Simulation summary

| crystal | symmetry | system | functional | remark | result | measured |
|---|---|---|---|---|---|---|
| TiGeSi | Cmcm | (001) facet, terminated by a half layer of TiGeSi over TiGeSi | DFT-r2SCAN | - | work function 4.57 eV | - |
| ScInS3 (scandium indium sulfide) | Cmc21 | magnesium-for-indium substitution | DFT-HSE06 | - | transition level above valence band (+1/-1) 0.32 eV; transition level below conduction band (+1/-1) 2.36 eV | - |
| HgZn2S3 | Fdd2 | (010) surface, ending in HgZnS2 over S | DFT-r2SCAN | - | tensile surface stress averaged over directions 0.0 N/m | - |
| CdGeAsP | Cc | (001) surface, ending in half a plane of AsP over CdGe, from the bulk band edges | DFT-HSE06 | - | electron affinity 4.39 eV | - |
| Ti6Pb2O (titanium lead oxide) | P-3m1 | (10-11) facet, terminated by 2 Ti over 2 Ti and, on the other side, terminated by Pb over Ti | DFT-r2SCAN | - | mean surface energy 1.58 J/m²; mean tensile surface stress averaged over directions 1.3 N/m | - |
| θ-Al2O3 | C2/m | Al vacancy | DFT-HSE06 | v_Al(-3) may not be converged | transition level above valence band (-2/-3) 2.40 eV; transition level below conduction band (-2/-3) 4.16 eV | - |
| monoclinic zirconia | - | antimony-for-zirconium substitution, under the most favorable growth conditions for the defect | r2SCAN with HSE06 band edges | - | formation energy with Fermi level in mid gap 0.45 eV | - |
| Cu0.25Ag0.75GaTe2 | I-42d | random alloy | r2SCAN+rVV10 | - | mixing energy 4.5 meV/atom; interaction parameter 0.096 eV per shared site; density 5.98 g/cm³; volume above Vegard's law 0.0 % | - |
| WO3 (tungsten trioxide) | P21/c | carbon at an interstitial site | DD-RSH-CAM | - | transition level above valence band (+4/+3) 2.86 eV; transition level below conduction band (+4/+3) 1.13 eV | - |
| TlTaS3 | Pnma | Cl on S's site, site 4c at 0.25 0.25 0.79 | DFT-HSE06 | - | transition level above valence band (+1/0) 1.09 eV; transition level below conduction band (+1/0) 0.00 eV | - |
| CdZnTe2 | I-42d | - | r2SCAN+rVV10 | - | nearest neighbours (Zn–Te) 2.64 Å; nearest neighbours (Cd–Te) 2.82 Å | - |
| ScIn(BO3)2 | R-3 | scandium monovacancy | r2SCAN with HSE06 band edges | - | emission width at 300 K (electron capture at charge -2) 0.82 eV | - |
| 6H-zinc sulfide | - | iron-for-zinc substitution, Wyckoff site 2b, x = 1/3, y = 2/3, z = 0.83 | r2SCAN with HSE06 band edges | further charges may be stable | emission width at 300 K (electron capture at charge +1) 0.29 eV | - |
| Na2MgSi5O12 clinopyroxene | - | aluminum-for-magnesium substitution | r2SCAN with HSE06 band edges | further charges may be stable | unpaired electrons (charge +1) 0.00; unpaired electrons (charge 0) 1 | - |
| low quartz (silica) | - | complex formed by a gallium-for-silicon substitution and a gallium-for-silicon substitution | DFT-HSE06 | - | binding energy (positive if they attract) (Fermi level at mid-gap) -1.22 eV; binding energy (positive if they attract) (Fermi level at the conduction band's bottom) -1.22 eV; binding energy (positive if they attract) (between neutral defects) 0.84 eV | - |
| Ag2CrO2(PO4) | C2/m | (20-1) facet, terminated by 2 Ag over O | DFT-r2SCAN | - | surface energy 0.36 J/m² | - |
| RbSbBrF3 | P-1 | F vacancy, site 2i at 0.22 0.26 0.7 | r2SCAN with HSE06 band edges | - | unpaired electrons (charge +1) 0.00; unpaired electrons (charge 0) 1; unpaired electrons (charge -1) 0.00 | - |
| CaSc2O4 (calcium scandate) | Fd-3m | scandium monovacancy | r2SCAN with HSE06 band edges | - | transition level above valence band (-2/-3) 1.90 eV; transition level below conduction band (-2/-3) 3.67 eV | - |
| Ag2TeSeS2 | Cc | (11-1) surface, ending in Ag0.5Se (out of AgSe) over Ag, from the bulk band edges | r2SCAN+rVV10 | - | ionization energy 5.51 eV | - |
| NbIrSe4 | Pmn21 | - | r2SCAN+rVV10 | - | energy above hull 0.0 meV/atom; cohesive energy 4.95 eV/atom; density 7.61 g/cm³; formation energy with spin-orbit coupling -0.753 eV/atom | - |
| Mg4VO5 | I4/m | (001) surface, ending in Mg4VO5 over Mg4VO5, from the bulk band edges | DFT-HSE06 | - | electron affinity -0.37 eV | - |
| Zr5N2 (zirconium nitride) | C2/c | (20-1) facet, terminated by 2 N over 2 Zr and, on the other side, terminated by 2 Zr over Zr | DFT-r2SCAN | - | mean surface energy 2.24 J/m²; mean tensile surface stress averaged over directions 1.1 N/m | - |
| Gd5Fe2B6 | R-3m | (01-12) surface, ending in half a plane of Fe over Gd and, on the other side, ending in half a plane of Fe over 2 B | DFT-r2SCAN | - | mean surface energy 1.65 J/m²; mean tensile surface stress averaged over directions 1.3 N/m | - |
| Co | Fm-3m | (111) surface, ending in Co over Co | DFT-r2SCAN | - | tensile surface stress averaged over directions 2.8 N/m | - |
| C15H15NO8 | P-1 | hydrogen monovacancy, 2i Wyckoff site with reduced coordinates (0.33, 0.85, 0.48) | r2SCAN+rVV10 with HSE06 band edges | further charges may be stable | unpaired electrons (charge 0) 1 | - |
| AgGaO2 | Pna21 | - | DFT-r2SCAN | - | volume 13.6 Å³ per atom | volume 13.59 Å³/atom (293 K, diffraction) |
| Na3SbO3 | I-43m | carbon-for-oxygen substitution | r2SCAN with HSE06 band edges | - | unpaired electrons (charge +3) 1; unpaired electrons (charge +2) 0.00; unpaired electrons (charge +1) 1; unpaired electrons (charge 0) 0.00; unpaired electrons (charge -1) 1; unpaired electrons (charge -2) 0.00 | - |
| Ba13Sn8Si6As22 | I-42m | lanthanum-for-barium substitution, Wyckoff position 16j (0.13, 0.37, 0.58) | r2SCAN+rVV10 with HSE06 band edges | further charges may be stable | transition level above valence band (+1/-1) 1.03 eV; transition level below conduction band (+1/-1) 0.14 eV | - |
| AuBe5-type HfNi5 | - | (111) facet, terminated by 3 Ni over Hf | DFT-r2SCAN | - | work function 4.84 eV | - |
| SrGa2O4 (strontium gallate) | P21/c | (010) facet, terminated by O over 2 O, from the bulk band edges | DFT-HSE06 | - | ionization energy 7.84 eV | - |
| orthorhombic yttrium fluoride | - | lithium at an interstitial site | DFT-HSE06 | further charges may be stable | transition level above valence band (+1/0) 9.17 eV; transition level below conduction band (+1/0) 1.07 eV | - |
| α-MoO3 | Pnma | F on O's site, site 4c at 0.09 0.25 0.52 | DD-RSH-CAM | further charges may be stable | emission width at 300 K (hole capture at charge 0) 0.62 eV | - |